{"compound": "Y6CuSe3S2", "space_group": "C2/m", "system": "P substituting for S, 1 in 8", "method": "SG4", "density of states within about 0.4 eV of the Fermi level [states/eV per atom]": 0.433}
{"compound": "BaPt4B4", "space_group": "I4/m, #87", "method": "PET-OMat-S (machine-learned potential)", "elastic constant C44 [GPa]": 11.00, "Poisson's ratio (Hill average)": 0.421, "longitudinal speed of sound in a polycrystal [km/s]": 4.034, "transverse speed of sound in a polycrystal [km/s]": 1.492, "elastic Debye temperature [K]": 207.2}
{"compound": "TaNbSi", "space_group": "Fmmm, #69", "system": "(110) surface, 8.8 Å film", "method": "vdW-DF2", "density of states within about 0.2 eV of the Fermi level [states/eV per atom]": 0.789}
{"compound": "TaPd", "space_group": "P4/nmm", "system": "Pt substituting for Pd, 1 in 16", "method": "HSE", "density of states within about 0.4 eV of the Fermi level [states/eV per atom]": 0.385}
{"compound": "Y6Se2S3", "space_group": "P-1, #2", "method": "r²SCAN", "lattice constant a [Å]": 3.921, "lattice constant b [Å]": 3.921, "lattice constant c [Å]": 19.63}
{"compound": "BaMg2Ga6", "space_group": "Immm, #71", "method": "r²SCAN+SOC", "theoretical band gap [eV]": 0.00}
{"compound": "Mg6Cd15Sb2Te19", "space_group": "P1, #1", "system": "far pair", "method": "PET-OMat-S+D3(BJ) (machine-learned potential)", "interaction energy of the pair (negative for attraction) [eV]": 0.631}
{"compound": "ordered Mg0.2Cd0.8Te", "space_group": "R3m, #160", "method": "MACE-MPA-0+D3(BJ) (machine-learned potential)", "bulk modulus [GPa]": 38}
{"compound": "full-Heusler MnCo2Al", "system": "arsenic incorporated on the aluminum sublattice, 1 in 8", "method": "r²SCAN+rVV10", "remark": "doubtful: it includes the strain energy of another functional's geometry", "substitution energy [eV]": -0.13}
{"compound": "Pd5Se4", "space_group": "P21/c, #14", "system": "(010) surface, 9.2 Å film", "method": "GGA-PBEsol", "work function [eV]": 4.93}
{"compound": "Sn4TeS7", "system": "neutral Sn vacancy (next to 6 S) in a sheet, 36-atom cell, from the pure elements", "method": "AM05", "remark": "doubtful: it includes the strain energy of another functional's geometry", "formation energy [eV]": 3.64}
{"compound": "germanium phosphide", "space_group": "R-3m, #166", "system": "2D slab, 1 layer", "method": "optB86b-vdW", "electron affinity [eV]": 4.58}
{"compound": "ordered In0.6Ga0.4Sb", "space_group": "F222, #22", "system": "arsenic incorporated on the antimony sublattice (site 3 of 3), 1 in 15", "method": "HSE", "theoretical widest gap near the Fermi level [eV]": 0.288, "theoretical gap between filled and empty levels [eV]": 0.288}
{"compound": "UPb2", "space_group": "Cmmm, #65", "method": "HSE", "density of states within about 0.2 eV of the Fermi level [states/eV per atom]": 0.440, "spin polarisation near the Fermi level [%]": 15.45, "largest spin moment on one atom [μB]": 2.737}
{"compound": "LuB2C", "space_group": "Pbam", "system": "S substituting for C, 1 in 8", "method": "GGA-PBEsol", "density of states within about 0.4 eV of the Fermi level [states/eV per atom]": 0.191}
{"compound": "Zn3Ga2Ge3N8", "space_group": "P-4", "system": "Sb substituting for Ge (site 1 of 2), 8.33% Sb", "method": "r²SCAN", "lattice constant a [Å]": 4.551, "lattice constant c [Å]": 8.928, "mean distance from the doped site to its 4 nearest neighbours [Å]": 2.014, "change in volume per atom [%]": 1.629}
{"compound": "TiSnSe4", "space_group": "P-1, #2", "system": "hafnium incorporated on the tin sublattice, 1 in 4", "method": "optB88-vdW", "remark": "doubtful: it includes the strain energy of another functional's geometry", "substitution energy [eV]": -3.64}
{"compound": "CaPtAl4", "space_group": "P21/m, #11", "system": "zinc incorporated on the aluminum sublattice (4-fold site), 1 in 16", "method": "r²SCAN", "density of states within about 0.4 eV of the Fermi level [states/eV per atom]": 0.307}
{"compound": "Ag3SbSe3", "space_group": "R-3", "system": "As substituting for Sb, 1 in 4", "method": "GGA-PBEsol", "substitution energy [eV]": 0.55}
{"compound": "ordered ZrNbFe2As1.5P0.5", "space_group": "Pm, #6", "method": "PET-OMat-S (machine-learned potential)", "transverse speed of sound in a polycrystal [km/s]": 3.344, "elastic Debye temperature [K]": 457.1}
{"compound": "LiNbO3-type LiReO3", "system": "(11-20) surface, 7.6 Å film", "method": "r²SCAN", "surface energy [J/m2]": 1.28}
{"compound": "hexagonal lithium peroxide", "system": "sodium incorporated on the lithium sublattice (site 1 of 2), 1 in 36", "method": "r²SCAN+rVV10", "substitution energy [eV]": 0.90}
{"compound": "wurtzite magnesium telluride", "system": "titanium incorporated on the magnesium sublattice, 1 in 24", "method": "r²SCAN+rVV10", "substitution energy [eV]": 1.39}
{"compound": "Fe3B4", "space_group": "Immm, #71", "system": "(010) surface, 7.4 Å film", "method": "HSE", "remark": "doubtful: it includes the strain energy of another functional's geometry", "surface energy [J/m2]": 2.71}
{"compound": "lithium thioindate", "space_group": "Pna21, #33", "system": "neutral lithium antisite on the indium site, 32-atom cell", "measured": "undoped LiInS2 (orthorhombic wurtzite-type (beta-NaFeO2 type), Pna21): band gap = 3.72 eV (single crystal, 80 K, optical absorption edge)", "method": "GGA-PBEsol", "remark": "doubtful: the moment doesn't fit the electron count, so bands are partly filled on this k-mesh", "theoretical widest gap near the Fermi level [eV]": 2.192, "theoretical gap between filled and empty levels [eV]": 0.000}
{"compound": "Ba2Si", "space_group": "Pnma", "system": "(010) surface, 13.2 Å film", "method": "GGA-PBEsol", "surface energy [J/m2]": 0.55}
{"compound": "CaZnIn4", "space_group": "Cmcm, #63", "method": "LDA", "remark": "doubtful: it includes the strain energy of another functional's geometry", "formation energy [eV/atom]": -0.23}
{"compound": "ZrNi2Al5", "space_group": "I4/mmm, #139", "method": "EAM (force field)", "remark": "doubtful: it relaxed to a cell whose proportions differ from the given one's by over 8%", "volume [Å³/atom]": 16.0}
{"compound": "U2PN2", "space_group": "P-3m1", "system": "As substituting for P, 1 in 6", "method": "LDA", "density of states within about 0.4 eV of the Fermi level [states/eV per atom]": 1.849, "spin polarisation near the Fermi level [%]": 22.21, "net spin moment of the cell [μB]": 6.957, "largest spin moment on one atom [μB]": 0.453}
{"compound": "CaPdGa2Ge", "space_group": "I4mm, #107", "system": "neutral boron interstitial defect, 25-atom cell", "method": "r²SCAN", "density of states within about 0.4 eV of the Fermi level [states/eV per atom]": 0.237}
{"compound": "CuAgB2C8N8", "space_group": "F-43m, #216", "method": "HSE", "volume [Å³/atom]": 17.7}
{"compound": "Mg2Ni3In", "space_group": "P63/mmc, #194", "system": "neutral indium-site vacancy, 36-atom cell", "method": "HISS", "density of states within about 0.4 eV of the Fermi level [states/eV per atom]": 0.400}